Computed values

r2SCAN predicts that Al4BaO7 (space group Pnma, no. 62) has a self-trapped hole level depth of 2.72 eV and an energy gain upon hole self-trapping of 1.15 eV.
r2SCAN gives the PrPtSb (10-12) surface (space group P-6m2, no. 187) a surface energy per unit area of 1.04 J/m².
HSE06 gives MnAl30GeO48 (space group P1) a theoretical bandgap of 4.26 eV.
r2SCAN predicts that Ge13Os4Pr3 (space group Pm-3n, no. 223) (remark: 4f moments left out) has a magnetic moment per atom of 0.00 μB per atom.
r2SCAN predicts that Bi4CaTeY4 (space group I4/mmm, no. 139) has an average volume per atom of 31.7 Å^3/atom.
Experiment gives Fe2MnSi (Fm-3m) a saturation moment per atom of 0.4625 μB (2 K, spontaneous magnetization). r2SCAN predicts that Fe2MnSi (space group Ama2, no. 40) has a maximum atomic magnetic moment μ_max of 2.72 Bohr magnetons, a saturation magnetisation μ_0M_s of 1.84 T, a Fermi-level spin polarization magnitude of 10 % and a min(E_non-FM) − EFM of 29.1 meV per magnetic atom.
In the lab, FLaO (CaF2 type, Fm-3m) shows a density of 6 g/cm³ (X-ray density from lattice constants, X-ray diffraction). r2SCAN predicts that tetragonal FLaO has a ρ of 5.97 g/cm3, a ΔE vs. competing phases of -58 meV per atom and a cohesive energy (E_coh) of 6.71 eV per atom.
r2SCAN predicts that CaFe2Pt (space group Cmcm, no. 63) has a ρ of 7.96 g/cm3, a ΔE vs. competing phases of 180 meV per atom, a cohesive energy (E_coh) of 4.58 eV per atom and a D(EF) of 0.70 per eV per atom.
r2SCAN+rVV10, for its lowest face predicts that InMo2O4 (space group P-1, no. 2) has an E_surf of 0.20 J/m² and an ionisation potential (IP) of the facet of 4.69 eV.
r2SCAN gives the Ni5Pd7 (001) surface (space group C2/m, no. 12) a surface energy per unit area of 1.52 J/m².
r2SCAN predicts that BiKPb2S2Se2 (space group R-3m, no. 166) has an E_f of -0.80 eV per atom.
HSEsol predicts that B4BeN4O (space group R3m, no. 160) has a theoretical minimum direct energy gap of 9.01 eV, a ρ of 3.47 g/cm3 and a ΔE vs. competing phases of 53 meV per atom.